First-principles data

Formula  Space group  System  Functional  Calculated energy gap [eV]  experiment
AlCu  P$\bar{6}$m2  uniaxial strain ε = -1% along [1$\bar{1}$00]  DFT (PBEsol)  0.00  unstrained AlCu (body-centered orthorhombic): band gap 0 eV (metallic, no gap)
Ge$_{3}$BiGaTe$_{6}$  R3m  -  vdW-DF-cx  0.00  -
AuBr  F$\bar{4}$3m  -  DFT (PBE)  0.00  -
vacancy-ordered double perovskite Cs$_{2}$TeCl$_{6}$  Fm$\bar{3}$m  uniaxial strain ε = -1% along [110]  HSE06@PBE  3.40  unstrained Cs2TeCl6 (Fm-3m): optical gap 2.51 eV (powder, optical absorption edge)
Mo$_{3}$C$_{2}$P  R32  -  r2SCAN meta-GGA  0.00  -
Ba$_{2}$HfZrO$_{6}$  P4/mmm  -  DFT (PBEsol)  3.33  -
Zn$_{4}$S$_{3}$Se  P3m1  at 4.5 gigapascals  HSE06@PBE  2.98  -
Mg2HfZrO6  Fm-3m  -  DFT (PBE)  0.79  -
ZnAl$_{2}$Se$_{4}$  I$\bar{4}$2m  -  DFT (PBE)  1.96  ZnAl2Se4 (I-4): band gap 3.68 eV (single crystal, 10 K, direct, from A exciton series limit, E||c, excitonic reflection spectra)
PtPdSi$_{2}$  P2$_{1}$/m  biaxial ε$_{∥}$ = -3%, (010) plane  r2SCAN meta-GGA  0.00  -
PtNiSi4  R-3m  at 2.5 GPa  PW91  0.00  -
CsCl-type CsH  -  +0.75% shear deformation between [110] and [001]  PBE0  4.17  CsH (Fm-3m): band gap 4.4 eV (at zero pressure)
W$_{4}$S$_{5}$Se$_{3}$  Cm  ordering with Cm symmetry, 35% of pairs unlike  r2SCAN+D3(BJ)  0.93  -
CuBr  P6$_{3}$/mmc  -  DFT (PBE)  0.35  CuBr (γ, F-43m): band gap 2.91 eV (298 K, direct)
Ba$_{2}$SnTiO$_{6}$  P4/mmm  -  PBE0  4.09  -
MoFePtNi  P4mm  -  LAK  0.00  -